{"compound": "Cs3KRb2Au3F3", "space_group": "Cm", "method": "PET-MAD-S 1.6 (machine-learned potential)", "polycrystalline shear modulus in the Voigt-Reuss-Hill approximation [GPa]": 7.81, "Hill-averaged Young's modulus [GPa]": 20.30, "Poisson's ratio (Hill)": 0.300, "longitudinal wave speed cL in a polycrystal [km/s]": 2.228, "polycrystalline transverse sound velocity [km/s]": 1.191, "elastic Debye temperature θD [K]": 125.3}
{"compound": "InGa2BSb3P", "space_group": "Cm", "method": "PET-OMAD-S (machine-learned potential)", "polycrystalline shear modulus in the Voigt-Reuss-Hill approximation [GPa]": 25.82, "Hill-averaged Young's modulus [GPa]": 67.18, "Poisson's ratio (Hill)": 0.301, "empirically predicted hardness HV [GPa]": 3.899, "longitudinal wave speed cL in a polycrystal [km/s]": 4.044, "polycrystalline transverse sound velocity [km/s]": 2.158}
{"compound": "CdHg3Se3Te", "space_group": "R3m", "method": "DFT-PBEsol", "polycrystalline shear modulus in the Voigt-Reuss-Hill approximation [GPa]": 14.07, "Hill-averaged Young's modulus [GPa]": 38.49, "C11 [GPa]": 71.29, "C12 [GPa]": 38.27, "C13 [GPa]": 34.84, "C33 [GPa]": 77.11}
{"compound": "In2Ga5As7", "space_group": "R3m", "method": "DFT-PBEsol", "polycrystalline shear modulus in the Voigt-Reuss-Hill approximation [GPa]": 35.99, "Hill-averaged Young's modulus [GPa]": 90.83, "C11 [GPa]": 116.0, "C12 [GPa]": 39.07, "C13 [GPa]": 33.09, "C33 [GPa]": 130.0}
{"compound": "InAsO4", "space_group": "Cmcm", "method": "PET-OMAD-S (machine-learned potential)", "polycrystalline shear modulus in the Voigt-Reuss-Hill approximation [GPa]": 40.70, "Hill-averaged Young's modulus [GPa]": 104.0, "Γ-point frequency of the computational cell's topmost phonon branch [1/cm]": 872.1, "Poisson's ratio (Hill)": 0.277, "longitudinal wave speed cL in a polycrystal [km/s]": 5.008, "polycrystalline transverse sound velocity [km/s]": 2.781}
{"compound": "ScNiCuZn", "space_group": "F-43m", "method": "PET-OMat-S (machine-learned potential)", "polycrystalline shear modulus in the Voigt-Reuss-Hill approximation [GPa]": 27.61, "Hill-averaged Young's modulus [GPa]": 76.51, "C11 [GPa]": 128.5, "C12 [GPa]": 103.1, "C44 [GPa]": 46.12, "Poisson's ratio (Hill)": 0.386}
{"compound": "ordered Cd0.5Hg0.5Se0.75Te0.25", "space_group": "P3m1", "method": "DFT-PBEsol", "polycrystalline shear modulus in the Voigt-Reuss-Hill approximation [GPa]": 13.70, "Hill-averaged Young's modulus [GPa]": 37.53, "C11 [GPa]": 67.10, "C12 [GPa]": 41.97, "C13 [GPa]": 33.92, "C33 [GPa]": 79.00}
{"compound": "Bi3O4Br", "space_group": "P4/mmm", "method": "DFT-PBEsol", "polycrystalline shear modulus in the Voigt-Reuss-Hill approximation [GPa]": 34.94, "Hill-averaged Young's modulus [GPa]": 89.40, "C11 [GPa]": 148.3, "C12 [GPa]": 83.59, "C13 [GPa]": 32.74}
{"compound": "Hg3GeO4", "space_group": "P1", "method": "SevenNet-l3i5+D3(BJ) (machine-learned potential)", "polycrystalline shear modulus in the Voigt-Reuss-Hill approximation [GPa]": 13.66, "Hill-averaged Young's modulus [GPa]": 36.55, "Poisson's ratio (Hill)": 0.338, "longitudinal wave speed cL in a polycrystal [km/s]": 2.538, "polycrystalline transverse sound velocity [km/s]": 1.257, "elastic Debye temperature θD [K]": 161.1}
{"compound": "Ti6Al2O", "space_group": "Fm-3m", "method": "MACE-MPA-0 (machine-learned potential)", "polycrystalline shear modulus in the Voigt-Reuss-Hill approximation [GPa]": 41.49, "Hill-averaged Young's modulus [GPa]": 113.9, "C11 [GPa]": 161.3, "C12 [GPa]": 141.7, "C44 [GPa]": 96.30, "Poisson's ratio (Hill)": 0.372}
{"compound": "NaCdPS4", "space_group": "I-4", "method": "MACE-MPA-0 (machine-learned potential)", "polycrystalline shear modulus in the Voigt-Reuss-Hill approximation [GPa]": 5.52, "Hill-averaged Young's modulus [GPa]": 15.36, "C11 [GPa]": 35.04, "C12 [GPa]": 17.43, "C13 [GPa]": 20.41, "C33 [GPa]": 28.98}
{"compound": "Ti2MoRu9", "space_group": "P-3m1", "method": "PET-MAD-S 1.6 (machine-learned potential)", "polycrystalline shear modulus in the Voigt-Reuss-Hill approximation [GPa]": 71.19, "Hill-averaged Young's modulus [GPa]": 194.0, "C11 [GPa]": 379.1, "C12 [GPa]": 182.8, "C13 [GPa]": 146.2, "C33 [GPa]": 411.2}
{"compound": "CsO4Br", "space_group": "F-43m", "method": "DFT-PBEsol", "polycrystalline shear modulus in the Voigt-Reuss-Hill approximation [GPa]": 6.12, "Hill-averaged Young's modulus [GPa]": 15.61, "C11 [GPa]": 22.06, "C12 [GPa]": 6.36, "C44 [GPa]": 5.18}
{"compound": "CsAcTe2", "space_group": "P6_3/mmc", "method": "PET-MAD-S 1.6 (machine-learned potential)", "polycrystalline shear modulus in the Voigt-Reuss-Hill approximation [GPa]": 14.96, "Hill-averaged Young's modulus [GPa]": 36.90, "C11 [GPa]": 43.32, "C12 [GPa]": 15.09, "C13 [GPa]": 11.90, "C33 [GPa]": 43.29}
{"compound": "KGaSn", "space_group": "P6_3/mmc", "method": "DFT-PBEsol", "remark": "doubtful: the smearing may have much effect on the result", "polycrystalline shear modulus in the Voigt-Reuss-Hill approximation [GPa]": 15.64, "Hill-averaged Young's modulus [GPa]": 38.01, "C11 [GPa]": 68.39}
{"compound": "ordered In0.5Ga0.5S0.5Te0.5", "space_group": "P-3m1", "method": "DFT (LDA)", "polycrystalline shear modulus in the Voigt-Reuss-Hill approximation [GPa]": 16.29, "Hill-averaged Young's modulus [GPa]": 41.52, "C11 [GPa]": 67.51, "C12 [GPa]": 25.40, "C13 [GPa]": 15.98, "C33 [GPa]": 39.48}
{"compound": "Gd2Si2O7", "space_group": "C2/m", "method": "DFT-r2SCAN", "polycrystalline shear modulus in the Voigt-Reuss-Hill approximation [GPa]": 54.92, "Hill-averaged Young's modulus [GPa]": 145.9, "maximum spin magnetic moment on a single atom [μB]": 6.921, "Poisson's ratio (Hill)": 0.328, "longitudinal wave speed cL in a polycrystal [km/s]": 6.296, "polycrystalline transverse sound velocity [km/s]": 3.184}
{"compound": "Mo5NbRh2", "space_group": "P-4m2", "method": "PET-OMAD-S (machine-learned potential)", "polycrystalline shear modulus in the Voigt-Reuss-Hill approximation [GPa]": 85.71, "Hill-averaged Young's modulus [GPa]": 230.5, "C11 [GPa]": 428.3, "C12 [GPa]": 162.8, "C13 [GPa]": 157.0, "C33 [GPa]": 417.7}
{"compound": "zinc-blende GaSb", "space_group": "F-43m", "method": "DFT-PBEsol", "polycrystalline shear modulus in the Voigt-Reuss-Hill approximation [GPa]": 31.00, "Hill-averaged Young's modulus [GPa]": 77.55, "C11 [GPa]": 81.22, "C12 [GPa]": 37.22, "C44 [GPa]": 39.01, "Poisson's ratio (Hill)": 0.251, "measured": "shear modulus = 35.4 GPa (zincblende, isotropic polycrystal average), Young's modulus = 76 GPa (sphalerite), C11 = 88.39 GPa (298 K, ultrasonic wave velocities), C12 = 40.33 GPa (single crystal, 293 K, ultrasonic), C44 = 43.2 GPa (ZnS type, single crystal, adiabatic), Poisson's ratio = 0.3 (sphalerite)"}
{"compound": "NiCuAl", "space_group": "Cmcm", "method": "PET-OMat-S (machine-learned potential)", "polycrystalline shear modulus in the Voigt-Reuss-Hill approximation [GPa]": 42.02, "Hill-averaged Young's modulus [GPa]": 115.3, "Poisson's ratio (Hill)": 0.372, "longitudinal wave speed cL in a polycrystal [km/s]": 5.471, "polycrystalline transverse sound velocity [km/s]": 2.468, "elastic Debye temperature θD [K]": 362.2}
{"compound": "BiSb3P4S4", "space_group": "P1", "method": "PET-MAD-S 1.6+D3(BJ) (machine-learned potential)", "polycrystalline shear modulus in the Voigt-Reuss-Hill approximation [GPa]": 11.74, "Hill-averaged Young's modulus [GPa]": 29.17, "Γ-point frequency of the computational cell's topmost phonon branch [1/cm]": 462.0, "formation energy referenced to the P1 phases of SbPS and BiPS [meV per atom]": -0.992, "Poisson's ratio (Hill)": 0.242}
{"compound": "half-Heusler NaZnSb", "space_group": "F-43m", "method": "DFT-PBEsol", "polycrystalline shear modulus in the Voigt-Reuss-Hill approximation [GPa]": 27.23, "Hill-averaged Young's modulus [GPa]": 67.69, "C11 [GPa]": 81.89, "C12 [GPa]": 24.84, "C44 [GPa]": 26.41, "Poisson's ratio (Hill)": 0.243}
{"compound": "Mg3Te2S", "space_group": "Cm", "method": "r2SCAN+D3(BJ)", "polycrystalline shear modulus in the Voigt-Reuss-Hill approximation [GPa]": 8.84, "Hill-averaged Young's modulus [GPa]": 23.45, "Γ-point frequency of the computational cell's topmost phonon branch [1/cm]": 342.8, "formation energy referenced to the R-3m phases of MgTe and MgS [meV per atom]": 34.22, "Poisson's ratio (Hill)": 0.326}
{"compound": "Y4Te3S4", "space_group": "C2/m", "method": "PET-MAD-S 1.6 (machine-learned potential)", "polycrystalline shear modulus in the Voigt-Reuss-Hill approximation [GPa]": 25.51, "Hill-averaged Young's modulus [GPa]": 65.96, "Poisson's ratio (Hill)": 0.293, "longitudinal wave speed cL in a polycrystal [km/s]": 4.309, "polycrystalline transverse sound velocity [km/s]": 2.332, "elastic Debye temperature θD [K]": 255.5}